Calculated properties

SiGeO4 [P-42_1m, tetragonal], (100) facet, 6.5 Å thick layer by HSE06@PBE -> computed Eg (direct) 4.666 eV
Ge2SiC3 [Cm, monoclinic], (010) facet, 6.4 Å thick layer by GGA-PBE -> E_vac − E_CBM 4.41 eV
Al5InN6 [C2/m, monoclinic], (010) facet, 8.9 Å thick layer by GGA-PBEsol -> E_vac − E_CBM 4.24 eV
IrPt3Al6 [P3m1, trigonal], Va_{Pt}^0 center (site 1 of 3), simulation box of 30 atoms by GGA-PBEsol -> average outward movement of the atoms coordinating the defect site -0.006 Å, largest host-atom relaxation distance 0.082 Å
FeCoNi [C2/m, monoclinic] by MACE-MPA-0 (machine-learned potential) -> bulk modulus 167 GPa [measured: FeCoNi (alloy, Fm-3m): bulk modulus 177 GPa (from single-crystal sound velocities)]
GeSi2C2Sn [P3m1], (11-20) surface, 7.0 Å film by GGA-PBE -> E_vac − E_CBM 4.16 eV
ScAu2 [I4/mmm] by WC -> computed VBM–CBM gap 0.00 eV
K2MgCl4 [I4/mmm, tetragonal], (100) facet, 4.9 Å thick layer by GGA-PBEsol -> surface energy 0.15 J/m^2